Simulation summary

DFT-r2SCAN gives Ba4 Si1 Sn8 Tl1 Zn6 (#121) a volume of 26.6 Å³/atom.

DFT-HSE06 predicts that MgZn3S3Te (P3m1) has a mean electron effective mass of 0.21 m_e.

DFT-r2SCAN gives Cu2 Ga4 Pd2 Y3 (#8) ((001) biaxial strain, ε = +1.5%) a lattice constant a of 15.95 Å, a lattice constant b of 4.209 Å, a lattice constant c of 6.794 Å, a density of 7.175 g/cm³, a mean distance to the nearest neighbour of 2.662 Å and a shortest distance from Pd to its first shell of neighbours of 2.552 Å.

rMS-RPBEl predicts that As1 Ga1 Ni5 (#123) has a density of states within about 0.2 eV of the Fermi level of 0.234 states/eV per atom.

MACE-MPA-0 (machine-learned potential) gives Co5 Cr1 Ti6 (#65) a shear modulus (Hill average) of 57.52 GPa, a Young's modulus (Hill average) of 155.3 GPa, a Poisson's ratio (Hill average) of 0.350, a longitudinal speed of sound in a polycrystal of 6.129 km/s, a transverse speed of sound in a polycrystal of 2.947 km/s and an elastic Debye temperature of 416.9 K.

r²SCAN+D3(BJ) predicts that C6H7N3OS (#14) (under 4 GPa pressure) has a volume of 8.6 Å³/atom. As measured, C6H7N3OS (P21/c) at ambient pressure has a volume of 10.95 Å³/atom (293 K, diffraction).

SCAN predicts that As4 B5 P1 (#160) has a hole mass (harmonic mean over directions) of 0.242 m_e.

DFT-HSE06 predicts that LaScO3 (lanthanum scandium oxide) (#167) has a calculated smallest direct gap of 5.840 eV. In the lab, LaScO3 (Pnma) shows a band gap of 6.0 eV (onset of optical conductivity).